First-principles data

NaSrNi2F7 in Imma / r²SCAN / net magnetic moment μ 0.00 μ_B/atom
VTa2NbO8 in Imm2 / GGA-PBEsol / net magnetic moment μ 0.25 μ_B/atom
VMoTe$_4$ in #187 / GGA-PBE / net magnetic moment μ 0.16 μ_B/atom
orthorhombic FeSe in #67, -0.75% biaxial strain in the (001) plane / HSE / net magnetic moment μ 0.00 μ_B/atom
Cr$_5$Te$_8$ in #164, -2% biaxial strain in the (0001) plane / GGA-PBE / net magnetic moment μ 1.10 μ_B/atom; vs measured: unstrained CrTe1.6 (alloy, C2/m): saturation moment per atom 0.9231 μB (saturation magnetization)
MnFeNi$_2$ in #47, +2.4% biaxial strain in the (001) plane / WC (remark: not the ground state) / net magnetic moment μ 1.29 μ_B/atom
B2 TmZn / GGA-PBEsol / net magnetic moment μ 0.63 μ_B/atom
NiRu$_2$Co in #187 / DFT-LDA / net magnetic moment μ 0.18 μ_B/atom
MnZn$_3$ in #221 / LDA (VWN) (remark: not the ground state) / net magnetic moment μ 0.53 μ_B/atom
WV3Se6Te2 in P3m1 / GGA-PBE / net magnetic moment μ 0.23 μ_B/atom
LaPrCl$_6$ in #174 / HSE / net magnetic moment μ 0.25 μ_B/atom
SmSbTe in P4/nmm, +1.5% shear strain between [110] and [001] / r²SCAN / net magnetic moment μ 1.75 μ_B/atom
Mg$_4$MnO$_6$ in #167 / PBE+U / net magnetic moment μ 0.00 μ_B/atom
MgMn$_5$S$_3$Se$_3$ in #156, -1.5% biaxial strain in the (10-10) plane / GGA-PBE / net magnetic moment μ 2.08 μ_B/atom
Rb$_2$LaV$_2$O$_7$ in #2 / PBE+U / net magnetic moment μ 0.08 μ_B/atom
VCrAs₂Cl₂ in P6̄m2 / DFT-LDA (remark: doubtful) / net magnetic moment μ 0.07 μ_B/atom
Mg$_3$NiSi$_2$O$_8$ in #26 / GGA-PBEsol / net magnetic moment μ 0.14 μ_B/atom
FeNiB8 in C2/m / GGA-PBEsol / net magnetic moment μ 0.10 μ_B/atom
ScTaTi$_4$ in #216, on the lattice of ScTaV4 / GGA-PBE / net magnetic moment μ 0.59 μ_B/atom
ReWS$_3$Se in #156 / LDA (VWN) / net magnetic moment μ 0.07 μ_B/atom
V$_2$S$_3$Se, isolated sheet, on the lattice of Mo2S3Se / DFT-LDA / net magnetic moment μ 0.05 μ_B/atom
La$_2$FeGaO$_6$ in #148 / r²SCAN / net magnetic moment μ 0.50 μ_B/atom
OsMnO$_4$ in #65 / RPBE (remark: doubtful: it relaxed to a cell whose proportions differ from the given one's by over 8%) / net magnetic moment μ 0.41 μ_B/atom
NiWO$_4$ in #13, spins alternating (100) planes / SCAN / net magnetic moment μ 0.00 μ_B/atom